Calculated properties

- C15 HfZn2: DFT-PBEsol lattice parameter a 7.231 Å, crystal density 10.87 g/cc, average nearest-neighbor distance 2.704 Å, average nearest-neighbor distance around Zn (CN = 6) 2.556 Å [experiment: a = 7.32 Å (experimental value quoted from Drašner and Blažina)]
- VSSe, sheet, two layers, parallel, Se over S: DFT (LDA) (remark: doubtful) work function φ 5.74 eV
- Pt2SeSTe2 (P3m1), 1 + 1 superlattice: rSCAN electronic density of states near the Fermi level (within about 0.4 eV) 0.260 states/eV per atom
- HfZrVN3 (No. 156): PET-OMat-S (machine-learned potential) V/N 11.0 Å3/atom